Simulation summary

Within HSE06 hybrid DFT, Gd3YO6 (R-3) is found to have a theoretical minimum direct band gap of 5.52 eV. Within r²SCAN+rVV10, KS6 (C2, monoclinic) is found to have a theoretical minimum direct band gap of 1.68 eV. Within HSE06 hybrid DFT, CsAlSnO4 (P21, monoclinic) is found to have a theoretical minimum direct band gap of 4.23 eV and a theoretical electronic band gap E_g with SOC included of 4.23 eV. Al2WO6 (P42/mnm) was studied in HSEsol, where its theoretical minimum direct band gap equals 3.10 eV, its theoretical electronic band gap E_g with SOC included equals 3.09 eV, its volumetric mass density equals 6.54 g/cm3 and its E_hull (compound itself excluded from the hull) equals 23 meV atom⁻¹. Within HSE06 hybrid DFT, AlIrBr6 (C2, monoclinic) is found to have a theoretical minimum direct band gap of 3.28 eV and a theoretical electronic band gap E_g with SOC included of 3.19 eV. BeP2 (C2/c, monoclinic) was studied in HSE06 hybrid DFT, where its theoretical minimum direct band gap equals 1.64 eV. MgBe2Te2Se (P3m1, trigonal) was studied in HSE06 hybrid DFT, where its theoretical minimum direct band gap equals 3.55 eV and its theoretical electronic band gap E_g with SOC included equals 2.63 eV. Within HSE06 hybrid DFT, TlO(OH) (P21/c, monoclinic) is found to have a theoretical minimum direct band gap of 1.16 eV. Within HSE06 hybrid DFT, Ca2LaAgAsBr5 (P-3m1, trigonal) is found to have a theoretical minimum direct band gap of 2.19 eV and a theoretical electronic band gap E_g with SOC included of 2.02 eV. Au7In8SbSe16 (Pm) was studied in HSEsol, where its theoretical minimum direct band gap equals 1.84 eV, its theoretical electronic band gap E_g with SOC included equals 1.65 eV, its volumetric mass density equals 6.57 g/cm3 and its E_hull (compound itself excluded from the hull) equals 41 meV atom⁻¹. Within HSE06 hybrid DFT, ternary skutterudite Ge3Ir2S3 (R-3, rhombohedral) is found to have a theoretical minimum direct band gap of 1.82 eV. Within HSE06 hybrid DFT, N-Nb2O5 (C2/m, monoclinic) is found to have a theoretical minimum direct band gap of 3.37 eV. In experiments on Nb2O5 (orthorhombic T-phase, Pbam), the band gap is 3.42 eV (powder, UV-vis spectroscopy). Within HSE06 hybrid DFT, Y2AlIrW2O12 (P21, monoclinic) is found to have a theoretical minimum direct band gap of 2.51 eV. rutile HfO2 (P42/mnm, tetragonal) was studied in HSE06 hybrid DFT, where its theoretical minimum direct band gap equals 5.64 eV. As measured, HfO2 (monoclinic, P21/c) has a smallest direct gap of 5.61 eV (powder, 300 K, diffuse reflectance). GeSbTe2I (R-3m, rhombohedral) was studied in HSE06 hybrid DFT, where its theoretical minimum direct band gap equals 0.94 eV. CdZn2O3 (Cmc21, orthorhombic) was studied in HSE06 hybrid DFT, where its theoretical minimum direct band gap equals 1.88 eV and its theoretical electronic band gap E_g with SOC included equals 1.86 eV.